Computed values

According to r2SCAN+D3(BJ)-ATM, NaY2CuS4 (space group Cmcm) has a volume of 21.3 Å³ per atom. According to DFT (PBEsol), V2NbWO8 (space group Imm2) has a density of 6.592 g/cm³, a mean distance to the nearest neighbour of 1.947 Å, a lattice constant a of 6.625 Å, a lattice constant b of 6.662 Å, a lattice constant c of 5.783 Å and a mean distance from V to its 6 nearest neighbours of 1.975 Å. At the optB88-vdW level, LaCeNi5Cu5 (space group Amm2) shows a density of states within about 0.4 eV of the Fermi level of 1.046 states/eV per atom. According to r2SCAN meta-GGA, ordered Sc0.75In0.25N (space group Pm-3m) has a density of 5.377 g/cm³, a mean distance to the nearest neighbour of 2.277 Å, a lattice constant a of 4.553 Å, a mean distance from In to its 6 nearest neighbours of 2.277 Å and a mean distance from Sc to its 6 nearest neighbours of 2.277 Å. According to DFT (PBEsol), the Ti_Hf^× defect in HfZr2TiN4 (space group I4/mmm) (32-atom supercell) has a density of states within about 0.4 eV of the Fermi level of 0.384 states/eV per atom. At the PBE+D3 level, SrMgCuSb2(11-20) surface (space group P3m1) (8.9 Å slab) (remark: doubtful) shows a density of states within about 0.2 eV of the Fermi level of 0.222 states/eV per atom. According to PBE+D3(BJ), Bi2SSeTe (space group R3m) has a volume of 28.7 Å³ per atom. At the r2SCAN meta-GGA level, the (10-10) surface of SrAg4Sb2 (space group R-3m) (5.4 Å film) shows a mean distance to the nearest neighbour of 2.827 Å, a distance between the film's outermost nuclei of 6.107 Å and a shortest distance between two atoms of 2.644 Å. According to DFT (PBE), the B_C defect (site 1 of 3) in ordered Hf0.8Zr0.2C (space group R-3m) (20% B doping) has a lattice constant a of 3.304 Å, a lattice constant c of 41.03 Å, a mean distance from the doped site to its 6 nearest neighbours of 2.431 Å and a change in volume per atom of 2.248 %. According to WC, ordered TiSi0.5Ge0.5(100) surface (space group C2/m) (6.6 Å slab) has a work function of 3.66 eV. According to r2SCAN+D3(BJ), ordered In0.5Ga0.5S (space group R3m) has a lattice constant a of 3.712 Å, a lattice constant c of 23.88 Å, a density of 4.346 g/cm³, a mean distance to the nearest neighbour of 2.428 Å and a mean spacing of the layers of 7.959 Å. At the revPBE level, a two-dimensional structure of CoCl2 (space group P-3m1) (1-layer) shows an electron affinity of 5.35 eV. At the PBE0@PBE level, the (110) surface of rock-salt PbTe (space group Fm-3m) (13.6 Å film) shows a calculated band gap of 1.80 eV. In experiments on bulk PbTe (Fm-3m), the band gap is 0.3 eV (298 K). According to DFT-LDA, Cu3Au-type ZrIr3 has a density of states within about 0.2 eV of the Fermi level of 0.662 states/eV per atom and a mean Fermi velocity of 5.395 10⁵ m/s. According to DFT (PBEsol), diaspore (HAlO2) (space group Pnma) has a lattice constant a of 9.411 Å, a lattice constant b of 2.847 Å, a lattice constant c of 4.361 Å, a density of 3.410 g/cm³, a mean distance to the nearest neighbour of 1.368 Å and a shortest distance between two atoms of 1.038 Å. In experiments on HAlO2 (Pnma), a = 9.425 Å (Pbnm b is Pnma a, on the paper's own axes) and the density is 3.44 g/cm³ (diaspore, 298 K). At the DFT (PBEsol) level, the (010) surface of In2Ga2AlAs5 (space group Cm) (8.2 Å film) shows a mean distance to the nearest neighbour of 2.484 Å, a distance between the film's outermost nuclei of 6.937 Å and a shortest distance between two atoms of 2.438 Å. At the MACE-MPA-0+D3(BJ) (machine-learned potential) level, Bi3SbSeTe5 (space group Cm) shows a lowest optical phonon at the zone centre (negative if imaginary) of 38.57 cm⁻¹. According to rVV10+U, a slab model of the (001) surface of CoO (approximately 12 Å thick, with Mn on the outermost Co sites) has a net magnetic moment of 1.79 μB per atom. According to HSE06@PBE, ordered Ge0.5Si0.5O2 (space group P2_1) has a calculated band gap of 5.72 eV. At the PW91 level, CoCuAs4 (space group P-1) (remark: doubtful: it includes the strain energy of another functional's geometry) shows a formation energy of -0.08 eV per atom. According to DFT (PBEsol), the Sn_In defect (site 4 of 4) in ordered In0.8Ga0.2As (space group Cm) (1 out of 12) (remark: doubtful) has a substitution energy of 0.70 eV. According to r2SCAN+rVV10+SOC, W2Nb2SeS3Te4 (space group P3m1) (remark: doubtful: the average over energy may be far from the value at the Fermi level itself, and can even change the other way) has a density of states within about 0.4 eV of the Fermi level of 0.426 states/eV per atom. At the r2SCAN+D3(BJ) level, MgSnO3 (space group R32) shows a formation energy of -2.40 eV per atom. At the PET-OMAD-S+D3(BJ) (machine-learned potential) level, a two-dimensional structure of ordered SnS1.25Se0.75 (space group Pm) (1-layer) shows a cleavage energy of 0.51 J/m². According to DFT-LDA, ordered Ga2Te2.5S0.5 (space group P1) has a mean electron effective mass of 0.13 electron masses. According to DFT (PBEsol), the Mn_Pb defect (6-fold site) in Rh3Pb2Se2 (space group R-3m) (1 out of 8) has a substitution energy of 1.05 eV. According to DFT (PBEsol), the Au_Zn defect in ordered Cd0.75Zn0.25Te (space group P-43m) (1 out of 4) has a substitution energy of 1.28 eV. At the DFT (PBE) level, a slab model of the (101) surface of NiFe (approximately 8 Å thick, with Ru on the outermost Fe sites) shows a net magnetic moment of 1.12 μB per atom. At the DFT (PBEsol) level, Li4ZnCdCl8 (space group F-43m) shows a mean electronic relative permittivity of 3.232, a long-wavelength refractive index (mean over directions) of 1.798 and a birefringence (extraordinary less ordinary index) of 0.000. According to HSE03, CdZnW2O8 (space group P2) has a calculated widest gap near the Fermi level of 3.933 eV and a calculated gap between filled and empty levels of 3.933 eV. According to DFT (PBEsol), MgCrO4(110) surface (space group I4_1/amd) (4.7 Å slab) (remark: doubtful) has a surface energy of 0.58 J/m². At the BLYP level, the (001) surface of B20 RuGe (space group P213) (7.2 Å film) shows a work function of 4.31 eV.